Calculated properties

DFT-PBEsol run on MgLaCuP2 (space group P3m1), (11-20) in-plane biaxial strain of -0.8% finished: mean atomic volume = 19.8 A^3/atom
DD-RSH-CAM run on CsKH2 (space group R3m) finished: computed bandgap = 5.24 eV
DFT-r2SCAN run on ordered In0.75Al0.25Sb0.625As0.375 (space group Cm) finished: lowest zone-centre optic mode frequency (negative when imaginary) = 34.06 cm⁻¹
r2SCAN+SOC run on Zr2TiVN4 (space group P3m1) finished: mean atomic volume = 10.5 A^3/atom
PBEsol on HSE06 bands + SOC run on NbSe2H (space group R3m) finished: mean mobility of electrons over crystal directions at 300 K = 169.1 cm²/Vs, electron mobility (⊥ c, 300 K) = 152.4 cm²/Vs, 300 K electron mobility along the crystallographic c-axis = 202.5 cm²/Vs
DFT-PBEsol run on Ga6PAs2Sb3 (space group P3m1) finished: mean atomic volume = 25.1 A^3/atom
MACE-MPA-0 (machine-learned potential) run on Mg2Y3Li (space group P4/mmm) finished: bulk modulus B_0 = 37 GPa
r2SCAN+rVV10 run on CdSnBr6 (space group R-3) finished: hole conductivity effective mass (directional harmonic mean) = 0.804 m₀
DFT-PBEsol run on In2S3 (space group C2/m), (001) in-plane biaxial strain of +3% finished: computed lowest direct band-gap energy E_dir = 0.980 eV [measured: unstrained In2S3 (β, I41/amd): smallest direct gap = 2.03 eV (300 K, optical)]
vdW-DF3-opt1 run on Pd5ZnSe (space group P4/mmm) finished: density of states N(E) averaged over approximately E_F ± 0.2 eV = 0.272 states/eV per atom
TM run on CoSn2 (space group I4/mcm), -1.2% uniaxial strain along [100] finished: density of states N(E) averaged over approximately E_F ± 0.2 eV = 0.454 states/eV per atom, energy relative to the unstrained structure = 1.993 meV per atom, applied uniaxial stress (σ > 0 for tension) = -2.685 GPa
HSE06+BSE run on Cs3TeO4F (space group P-43m), +1.5% biaxial strain in the (111) plane finished: binding energy of the first direct exciton = 2.691 eV, optical gap (lowest bright exciton) = 3.468 eV
DFT-r2SCAN run on W5Ti3 (space group P-4m2) finished: electron-phonon resistivity at 300 K = 102.1 μΩ-cm
r2SCAN+rVV10 run on Au2HgSiS3Te (space group Cm), (001) in-plane biaxial strain of +2.25% finished: computed lowest direct band-gap energy E_dir = 0.400 eV
DFT (LDA) run on rock-salt InSe (space group Fm-3m), +3% uniaxial strain along [001] (remark: without LO-TO splitting) finished: highest Γ-point phonon frequency = 119 cm⁻¹ [measured: unstrained InSe (gamma (layered), R3m): highest zone-centre phonon = 227 cm⁻¹ (Raman)]
SG4 run on FrRbSe2S2 (space group C2/m) finished: mean atomic volume = 31.5 A^3/atom
DFT-HSE06 run on SrTa2O6 (space group P-31m) finished: mean atomic volume = 14.5 A^3/atom [measured: SrTa2O6 (Pnma): volume = 13.12 Å³/atom (diffraction)]
rev-vdW-DF2 run on AlSe (space group R3m) finished: formation enthalpy = -0.77 eV per atom
DFT-HSE06 run on LaCoGa5 (space group P4/mmm) finished: lowest zone-centre optic mode frequency (negative when imaginary) = 62.56 cm⁻¹
HISS run on Al7PAs6 (space group R3m), cell parameters taken from Ga7PAs6 finished: computed lowest direct band-gap energy E_dir = 3.291 eV
r2SCAN+D3(BJ) run on Te4SbAs3I4 (space group Cm) finished: formation enthalpy = -0.27 eV per atom
DFT-r2SCAN run on Mg2In2O5 (space group R3m), +3% uniaxial strain along [0001] (remark: without LO-TO splitting) finished: highest Γ-point phonon frequency = 701 cm⁻¹
DFT-PBEsol run on Mg2BeHgZn2Te6 (space group C2) finished: mean atomic volume = 29.5 A^3/atom
optB88-vdW run on HfZrPtSe6 (space group P3m1) finished: mean atomic volume = 24.5 A^3/atom
DFT-PBEsol run on W2Ir3Zn (space group P4/mmm) finished: formation enthalpy = -0.30 eV per atom
DFT-HSE06 run on Ac4AsPH4Br2 (space group C2/m) (remark: doubtful: it includes the strain energy of another functional's geometry) finished: ΔH_mix relative to Ac2PH2Br (P-3m1) and Ac2AsH2Br (P-3m1) = 1.372 meV per atom
TPSS run on Cu4Ni2Sn3Sb3 (space group R32) (remark: doubtful: it includes the strain energy of another functional's geometry) finished: ΔH_mix relative to Ni2SnSb (P-6m2) and Cu2SnSb (P-6m2) = 5.073 meV per atom
vdW-DF2 run on ordered Mg0.75Zn0.25O (space group Pmmm), +2.4% equibiaxial strain in (001), other strain components zero finished: energy relative to the unstrained structure = 12.11 meV per atom, average of the two in-plane principal stresses (tension taken as positive) = 7.749 GPa
rVV10 run on ZrSnPtS6 (space group P3m1), +1.5% shear strain between [11-20] and [1-100] finished: lowest zone-centre optic mode frequency (negative when imaginary) = 25.62 cm⁻¹
r2SCAN+SOC run on ordered CsPbBr1.5Cl1.5 (space group Cm) finished: mean atomic volume = 36.5 A^3/atom
DFT-HSE06 run on KAuF4 (space group I4/mcm) finished: computed bandgap = 4.77 eV
MACE-MPA-0 (machine-learned potential) run on TaNi2P2 (space group P-3m1) finished: Voigt–Reuss–Hill shear modulus = 60.20 GPa, VRH Young's modulus = 160.0 GPa, single-crystal elastic constant C11 = 236.2 GPa, single-crystal elastic constant C12 = 117.0 GPa, single-crystal elastic constant C13 = 109.1 GPa, single-crystal elastic constant C33 = 261.4 GPa